First-principles data

Crystal	Space group	Case	Functional	Remark	top zone-centre optical mode [cm⁻¹]	expt.
Fr2AsCl5	I4mm, No. 107	+1.5% biaxial strain parallel to (001)	r²SCAN	without LO-TO splitting	366	-
RuCo2Ni2	R-3m	-0.8% biaxial strain in the (0001) plane	r²SCAN	without LO-TO splitting	285	-
K2NaLiTe2	P-4m2	-	GGA-PBEsol	without LO-TO splitting	260	-
TiAlSe	P4/nmm, No. 129	-	HSE	without LO-TO splitting	434	-
YZn2Ge	P4/mmm, No. 123	+1.6% biaxial strain parallel to (001)	LDA	without LO-TO splitting	228	-
Ti3AgN2	P6_3/mmc, No. 194	-	GGA-PBEsol	without LO-TO splitting	594	-
Ga4AlP2As3	R3m	-3% biaxial strain in the (0001) plane	GGA-PBEsol	without LO-TO splitting	443	-
SbNTe	P2_1/c, No. 14	-	HSE06+D3(BJ)	without LO-TO splitting	2458	-
AlB3SbAs3	Pm, No. 6	-	HSE	without LO-TO splitting	673	-
K2NaBi	P63/mmc	-3% biaxial strain in the (0001) plane, other dimensions held	HSE	without LO-TO splitting	165	-
ordered TiMoS2.5Te1.5	P3m1, No. 156	+1.5% [1-100] uniaxial strain	rVV10	without LO-TO splitting	402	-
MgC2	P42/mnm	-	optB88-vdW	without LO-TO splitting	1911	-
ScF3	Pm-3m	-	r²SCAN	without LO-TO splitting	468	highest zone-centre phonon = 520 cm⁻¹ (powder, infrared absorption band)
WAs2	C2/m	+1.2% biaxial strain in the (010) plane	GGA-PBEsol	without LO-TO splitting	282	-
ordered Ba0.5Ca0.5CuZn	P-3m1, No. 164	-	GGA-PBEsol	without LO-TO splitting	196	-
ordered Hg0.5Zn0.5SnSb2	I-4, No. 82	-	r²SCAN	without LO-TO splitting	187	-